Computed values

With GW (G₀W₀@PBE), we obtain for Janus SnSSe [P3m1] a computed VBM–CBM gap of 1.39 eV. In the lab, SnSSe (alloy, P-3m1) shows a band gap of 1.59 eV (nanostructure, diffuse reflectance).

Calculations on rock-salt yttrium antimonide [Fm-3m, No. 225] (under an applied pressure of 1.5 GPa) with PW91 yield a density of states N(E) averaged over approximately EF ± 0.2 eV of 0.143 states/eV per atom.

With DFT (r2SCAN), we obtain for SnNbPb2O6 [I4/m, No. 87] (keeping the Ba2NbSnO6 lattice) a mean NN distance of 2.173 Å and a mean distance between the lead site and the 12 closest atoms of 2.987 Å.

With DFT-PBE, we obtain for a freestanding sheet of tantalum diselenide (TaSe2) an electron work function of 4.63 eV.

With DFT-PBEsol, we obtain for SnLi2N2 [P-3m1, No. 164] (+3.38% [0001]/[1-100] shear strain) a mean NN distance of 2.078 Å, a distance from tin to the closest atom in its first coordination shell of 2.237 Å and a longest Sn–neighbour distance in the first coordination sphere of 2.273 Å.

Calculations on rock-salt ScN [Fm-3m] with PW91 yield a volume of 11.5 Å³/atom. In the lab, ScN (Fm-3m) shows a volume of 10.94 Å³/atom (diffraction).

Calculations on InYSi2O7 [C2, No. 5] with DFT-PBE (remark: doubtful: it includes the strain energy of another functional's geometry) yield a ΔHf of -2.67 eV/atom.

With DFT (r2SCAN), we obtain for TiSiC2 [R3m, No. 160] a total (electronic + ionic) dielectric constant of 18.0.

With DFT-PBEsol, we obtain for Ti2LaNaS6 [P4/mmm, No. 123] a density of states N(E) averaged over approximately EF ± 0.2 eV of 0.210 states/eV per atom.

With GFN1-xTB (tight binding), we obtain for α-Si3N4 [P31c] (+1.5% shear strain between [1-100] and [0001]) (remark: doubtful) a hole effective mass mh* harmonically averaged over directions of 2.415 mₑ.

Calculations on CuAl3S3Te2 [P-62m, No. 189] (keeping the Sc3CuS3Te2 lattice) with DFT-PBEsol yield a density of states N(E) averaged over approximately EF ± 0.2 eV of 0.253 states/eV per atom.

With DFT-PBE, we obtain for ReCdSr2O6 [Fm-3m, No. 225] a volume of 14.4 Å³/atom.